Simulation summary

[PET-MAD-S 1.6 (machine-learned potential)] In3Al2N4Sb (R3m), at p = 4.5 GPa: mean atomic volume = 15.8 Å3/atom
[PET-OMat-S (machine-learned potential)] RuZrN2 (C2/m): mean atomic volume = 10.7 Å3/atom
[r²SCAN] MnIr3 (Pm-3m): mean atomic volume = 13.9 Å3/atom
[r²SCAN] AgCuNiSn (Pmmm): mean atomic volume = 15.0 Å3/atom
[PBEsol] Co3Mn2Ru2Ni (P-4m2): mean atomic volume = 11.1 Å3/atom
[GFN1-xTB (tight binding)] Al6NP4As (P3m1), at p = 4 GPa: mean atomic volume = 19.0 Å3/atom
[PBEsol] Ta2CrSi2C5 (P3m1) (remark: doubtful): mean atomic volume = 11.9 Å3/atom
[LAK] GeSe2 (I-42d), biaxial ε_∥ = +1.6%, (001) plane: mean atomic volume = 29.7 Å3/atom
[PET-OMat-S (machine-learned potential)] K5CuBi2 (R-3m): mean atomic volume = 39.0 Å3/atom
[PBEsol] Fe9Al2Ga (C2/m), C2/m order: mean atomic volume = 11.4 Å3/atom
[r2SCAN+D3(BJ)] Zr2S3Se (Fmm2), at p = 12 GPa: mean atomic volume = 17.0 Å3/atom
[PBEsol] Ga2BAs3 (Cmc21): mean atomic volume = 19.4 Å3/atom
[Stillinger-Weber (force field)] CdHg4SeTe4 (Imm2), biaxial ε_∥ = -2%, (001) plane: mean atomic volume = 31.9 Å3/atom
[WC] HfTaAl (P63/mmc): mean atomic volume = 18.0 Å3/atom
[HSE06] RbClF (I4/mmm): mean atomic volume = 25.7 Å3/atom
[PET-MAD-S 1.6 (machine-learned potential)] Ti3W2Rh (I4/mmm), I4/mmm order with 56% unlike pairs: mean atomic volume = 15.5 Å3/atom
[LDA] C20H10N2 (P-1), at 2 GPa: mean atomic volume = 8.4 Å3/atom; vs measured: C20H10N2 (P-1) at ambient pressure: volume 10.24 Å³/atom (100 K, diffraction)
[PBEsol] Pt3Pd2Cu (P-3m1), at p = 9 GPa: mean atomic volume = 13.8 Å3/atom
[PBEsol] Cs2AlGaS4 (C2): mean atomic volume = 34.0 Å3/atom
[PBEsol+D3(BJ)] InAlPBi (P3m1): mean atomic volume = 26.9 Å3/atom
[r²SCAN] PtCuAl2 (Cmme): mean atomic volume = 13.7 Å3/atom
[r2SCAN+rVV10] HfZrS3Te (P3m1): mean atomic volume = 24.8 Å3/atom
[LAK] PtBiS (P213): mean atomic volume = 23.0 Å3/atom
[vdW-DF2] Zn6NSbBi2 (Fm-3m): mean atomic volume = 24.2 Å3/atom